DFT results

| crystal | space group | system | method | remark | computed smallest valence-to-conduction band separation at the same k-point [eV] | experiment |
|---|---|---|---|---|---|---|
| DyFeO3 | Pnma | - | HSE06+D3 | 4f levels left out | 3.62 | DyFeO3 (Pnma): band gap 2.1 eV (nanostructure) |
| Cs5P5Se12 | P-4 | on the r2SCAN+rVV10 structure | G₀W₀@r²SCAN | - | 3.02 | optical gap 2.17 eV (approximate absorption edge) |
| Ag7AsS6 | P213 | - | r2SCAN | - | 0.79 | - |
| BiIO4 | Pca21 | after r2SCAN+rVV10 structural relaxation | HSE06 | - | 3.81 | - |
| InLa4S9Sb | P41212 | - | HSE06, corrected for spin-orbit coupling | - | 3.17 | optical gap 2.07 eV |
| chalcopyrite AgAlSe2 | - | structure relaxed at the r²SCAN level | evGW0 | - | 2.77 | band gap 2.55 eV (chalcopyrite) |
| Cr2O3 | R-3c | on the r2SCAN+U structure | B3LYP | - | 4.67 | Cr2O3 (corundum, R-3c): smallest direct gap 3.2 eV (film, 300 K, UV-Vis-IR absorption) |
| KO6Te2Y | Pnma | - | MS2 | - | 3.24 | - |
| α-MnS | Fm-3m | on the r2SCAN structure | r²SCANh | - | 3.24 | - |
| Sm2O3 | C2/m | - | r²SCANh | 4f levels left out | 5.23 | Sm2O3 (B-form, C2/m): optical gap 5.04 eV (film, 298 K, UV absorption edge) |
| malayaite (CaO5SiSn) | - | - | HSEsol | - | 5.57 | - |
| PbCl2-type Cl2Sn | - | after r2SCAN+rVV10 structural relaxation | r²SCANh | - | 4.22 | band gap 3.9 eV |
| TlTaS3 | Pnma | on the r2SCAN structure | QSGW | - | 1.51 | band gap 0.78 eV (chain structure of edge-sharing double octahedra, powder, optical measurement) |
| antifluorite K2S | - | - | LDA | - | 2.62 | - |
| BaOSZn | Cmcm | - | HSE06 | - | 3.65 | - |
| Bi2CaMg2 | P-3m1 | - | vdW-DF2 | - | 0.43 | - |
| wittichenite BiCu3S3 | - | - | r²SCANh | - | 1.78 | BiCu3S3 (P212121): smallest direct gap 1.18 eV (film, 80 K, optical absorption onset) |
| B3CsO5 | P212121 | structure relaxed at the r²SCAN level | LC-ωPBE | - | 12.85 | optical gap 7.42 eV (absorption edge) |
| YVO4 | I41/amd | on the r2SCAN structure | an optimally tuned hybrid with spin-orbit coupling | - | 5.17 | band gap 3.8 eV (zircon, single crystal, optical absorption and reflectance) |
| zinc-blende CdSe | F-43m | - | HSE06+D3 | - | 1.58 | band gap 1.7 eV (sphalerite, 300 K, direct) |
| orthorhombic perovskite O3ScTb | - | - | PBE0 | 4f levels left out | 7.13 | O3ScTb (Pnma): band gap 5.61 eV (film, ellipsometry) |
| Na2O13Ti6 | C2/m | - | PBE0 | - | 5.47 | band gap 3.5 eV (powder) |
| Ba2InSbSe5 | Cmc21 | - | HSE06 | - | 2.06 | - |
| CrF3 | R-3c | - | PBE | - | 1.75 | - |